| Crystal | Space group | Case | Method | Result | experiment |
|---|---|---|---|---|---|
| Fe13Ge3 | Pm-3m, No. 221 | - | DFT (LDA) | density of states within about 0.4 eV of the Fermi level 1.021 states/eV per atom; spin polarisation near the Fermi level -11.92 %; largest spin moment on one atom 2.396 μB | - |
| HgSb2SeSCl2 | Cm, No. 8 | (100) plane strained biaxially by -2% | DFT-PBEsol | volume 26.2 Å³/atom | - |
| Ga3BN3Sb | Cm | at 9 GPa | DFT-HSE06 | theoretical band gap 0.00 eV | - |
| Ni2Y | Fd-3m, No. 227 | - | r²SCAN+rVV10 | volume 14.9 Å³/atom | volume 15.43 Å³/atom (diffraction) |
| BiNiRhSrSb | P4/nmm, No. 129 | sheared by +2.25% between the [100] and [001] axes | MACE-MPA-0 (machine-learned potential) | energy relative to the unstrained cell 0.751 meV/atom; shear stress 0.508 GPa | - |
| Cu2BaSe2 | Pnma, No. 62 | (001) plane strained biaxially by +3% | DFT-r2SCAN | median energy of the optical transitions 4.218 eV; energy relative to the unstrained cell 12.08 meV/atom; mean in-plane stress, positive in tension 2.819 GPa | - |
| PbSrO3 | R-3c, No. 167 | - | DFT-HSE06 | theoretical band gap 1.23 eV | PbSrO3 (Pnma): band gap 1.76 eV (optical) |
| FeMn2Si | P4/mmm, No. 123 | - | rMS-RPBEl | density of states within about 0.2 eV of the Fermi level 0.441 states/eV per atom; mean Fermi velocity 2.521 10⁵ m/s; spin polarisation near the Fermi level -18.56 %; largest spin moment on one atom 2.171 μB | - |